C (R-3m), -4.5% biaxial strain in the (0001) plane, other dimensions held; rev-vdW-DF2; strain energy 157.3 meV atom⁻¹; avg. in-plane stress (+ = tension) -68.69 GPa
HfNiSn half-Heusler, +3.6% biaxial strain in the (001) plane, other dimensions held; vdW-DF-cx; calculated energy gap 0.2 eV; vs measured: HfNiSn (half-Heusler, F-43m): band gap = 0.22 eV (approximate, undoped)
γ-TiAl (P4/mmm), at 4 GPa; DFT (LDA); mean density of states in a window of roughly ±0.2 eV centred on E_F 0.886 states/eV per atom; average v_F 3.748 10⁵ m/s
ZnGeN2 (R-3m), -3.6% biaxial strain in the (0001) plane; DFT-PBEsol; lattice constant a 2.850 angstrom; unit-cell edge length c 15.32 angstrom; mass per unit volume 7.674 g/cm³; mean nearest-neighbor separation 2.038 angstrom; shortest Zn–neighbor distance in the first coordination shell 2.183 angstrom; longest Zn bond length in the first coordination shell 2.183 angstrom
GaBP2 (P3m1), at 1.5 GPa; r²SCAN+rVV10; calculated energy gap 0.5 eV
ordered Ge0.5Si0.5C (R3m), +2.4% biaxial strain in the (0001) plane, other dimensions held; DFT-PBEsol; mean nearest-neighbor separation 1.787 angstrom; shortest Ge–neighbor distance in the first coordination shell 2.002 angstrom; longest Ge bond length in the first coordination shell 2.002 angstrom
InP, -1.5% biaxial strain in the (111) plane; DFT-PBEsol; calculated energy gap 0.6 eV; vs measured: unstrained InP (zincblende, F-43m): band gap = 1.34 eV (300 K)
Zr2NbCN2 (I4mm); DFT-PBEsol; mass per unit volume 7.497 g/cm³; mean nearest-neighbor separation 2.229 angstrom; lattice constant a 3.203 angstrom; unit-cell edge length c 13.61 angstrom; average nearest-neighbor distance at the 6-coordinate Zr site 2.272 angstrom
AlBNP (P3m1), -1.5% uniaxial strain along [1-100]; DFT-PBEsol; longitudinal sound velocity v_l (polycrystalline) 10.46 km s⁻¹; transverse elastic wave velocity in the polycrystal 6.174 km s⁻¹; θ_D from elastic constants 907.1 K
chalcopyrite-type ZnGeP2; HSE06@PBE; calculated energy gap 1.9 eV; vs measured: band gap = 2.05 eV (experimental pseudodirect gap quoted from Landolt-Börnstein)
Ti2CSn MAX phase (P6_3/mmc), -1% uniaxial strain along [0001]; DFT-PBEsol; mean transverse normal strain 0.216 %
NbFeAs (F-43m); DFT-PBEsol (remark: without LO-TO splitting); highest-frequency Γ mode without LO–TO splitting 290 1/cm
fluorite-type SrCl2 (Fm-3m), +3% biaxial strain in the (001) plane, other dimensions held; DFT-PBEsol; lowest zone-centre optic mode frequency (negative when imaginary) 121.0 1/cm
InAl2P2As (I-4m2), +3% biaxial strain in the (001) plane; PBEsol+D3; calculated lowest direct band-gap energy E_dir 1.503 eV
LaAl (Cmcm); PET-OMat-S (machine-learned potential); ΔH_f -0.4 eV/atom
CaSn2Sb2 (P-3m1); DFT-PBEsol; mean density of states in a window of roughly ±0.2 eV centred on E_F 0.581 states/eV per atom; direction-averaged Drude plasma frequency 3.313 eV; ħω_p,ab 3.795 eV; free-carrier plasma energy in the c direction 2.030 eV; direction-averaged ρλ 22.88 10⁻¹⁶ Ω m²; resistivity–mean free path product in the basal plane 18.20 10⁻¹⁶ Ω m²
rhombohedral BaTiO3 (R3m), +3% uniaxial strain along [0001]; DFT-PBEsol (remark: doubtful); orientationally averaged effective hole mass (harmonic average) 1.249 m_0
Hf2Ge (I4/mcm); DFT-PBEsol; out-of-plane (c-axis) ρλ product 10.34 10⁻¹⁶ Ω m²
InN, +2.4% biaxial strain in the (0001) plane; PBE0 (remark: doubtful: the step to a band edge, which was taken from another method's bands, may not hold here); calculated lowest direct band-gap energy E_dir 1.254 eV; vs measured: unstrained InN (P63mc): band gap = 0.7 eV (approximate)
SnSiO4 (I-4), -1.2% uniaxial strain along [001]; DFT-PBEsol (remark: doubtful); orientationally averaged effective hole mass (harmonic average) 4.384 m_0
Ga2Se3 (R-3c); PET-OMAD-S (machine-learned potential); VRH shear modulus G 16.18 GPa; polycrystalline Young's modulus (Hill) 45.16 GPa; c11 110.5 GPa; c12 68.52 GPa; c13 44.73 GPa; c33 113.5 GPa; vs measured: Ga2Se3 (F-43m): Young's modulus = 60.5 GPa (Berkovich nanoindentation)
ordered Hg0.5Cd0.5Se (R3m); DFT-PBE; V/N 30 Å³ per atom
half-Heusler MgNiSb (F-43m); LAK; mean density of states in a window of roughly ±0.2 eV centred on E_F 0.481 states/eV per atom; average v_F 6.749 10⁵ m/s
LiAg7 (Fm-3m); AM05; lowest zone-centre optic mode frequency (negative when imaginary) 59.01 1/cm
VNbCN (P3m1); SevenNet-l3i5 (machine-learned potential); V/N 10 Å³ per atom
CSi2 (P3m1); DFT-PBE; V/N 13 Å³ per atom
hexagonal ReB2; DFT (r2SCAN); out-of-plane (c-axis) ρλ product 6.338 10⁻¹⁶ Ω m²
BN (F-43m), -0.5% biaxial strain in the (111) plane; HSE06@PBE; calculated energy gap 5.9 eV; vs measured: unstrained BN (cubic, F-43m): band gap = 6.4 eV
AlB2-type NbB2, at 2 GPa; rev-vdW-DF2; mean density of states in a window of roughly ±0.2 eV centred on E_F 0.342 states/eV per atom; average v_F 8.220 10⁵ m/s
CdMgS2 (P3m1); DFT-PBEsol; ΔH_f -1.0 eV/atom
Ga4P3As (P-4m2); PET-OMAD-S (machine-learned potential) (remark: without LO-TO splitting); highest-frequency Γ mode without LO–TO splitting 364 1/cm
perovskite KTaO3, at 5 GPa; DFT-PBEsol; electron effective mass m* 0.38 m_0; vs measured: KTaO3 (Pm-3m): electron mass = 0.5 m_e (density-of-states, degenerate n-type, Schottky barrier tunnelling)